First-principles data

compound & space group & system & experiment & method & mean atomic volume [Å³/atom] \\
\hline
In$_{2}$Ga$_{3}$AsSb$_{4}$ & R3m, No. 160 & - & - & PBEsol & 29.7 \\
corundum-type vanadium sesquioxide & R-3c, No. 167 & +1% axial strain in the [11-20] direction & unstrained V2O3 (R-3c): volume 9.88 Å³/atom (diffraction) & SevenNet-0 (machine-learned potential) & 10.8 \\
Mg$_{2}$SnCdSe$_{4}$ & C2/m, No. 12 & +0.75% (010) biaxial strain & - & PET-MAD-S 1.6 (machine-learned potential) & 23.1 \\
C4H5N2O3P & P21/c & - & volume 10.90 Å³/atom (293 K, diffraction) & PET-MAD-S 1.6+D3(BJ) (machine-learned potential) & 10.3 \\
Sn$_{4}$H$_{8}$N$_{2}$S$_{2}$ & C2/c, No. 15 & -2% (001) biaxial strain & - & r2SCAN+rVV10 & 15.8 \\
TaTcIrAl & P4$_{2}$/mmc, No. 131 & - & - & r2SCAN & 14.9 \\
Rh4PtSi2 & R-3m & - & - & PBEsol & 14.1 \\
SrMg$_{2}$Nb$_{2}$O$_{8}$ & R3m, No. 160 & - & - & r2SCAN-L & 13.9 \\
hexagonal NdRh6Ge4 & P-6m2 & - & - & r2SCAN & 15.6 \\
UAsTe & P4/nmm, No. 129 & +3% (001) biaxial strain & unstrained UAsTe (P4/nmm): volume 25.36 Å³/atom (diffraction) & AM05 & 24.2 \\
VPdAu & Pmmm, No. 47 & -2% axial strain in the [001] direction & - & PBEsol & 14.5 \\
Co$_{6}$AgCu & C2/m, No. 12 & - & - & EAM (force field) & 12.1 \\
aluminum selenide & Pna2$_{1}$, No. 33 & - & Al2Se3 (Cc): volume 24.63 Å³/atom (diffraction) & r2SCAN & 22.0 \\
ilmenite nickel titanate & - & under 12 GPa & NiTiO3 (R-3) at ambient pressure: volume 10.11 Å³/atom (diffraction) & rigid-ion Morse (force field) & 9.8 \\
ZrTiIr & Imma, No. 74 & - & - & PET-MAD-S 1.6 (machine-learned potential) & 17.8 \\
Hg$_{2}$Zn$_{3}$S$_{2}$Te$_{3}$ & R3m, No. 160 & +3% axial strain in the [1-100] direction & - & PBEsol & 27.2 \\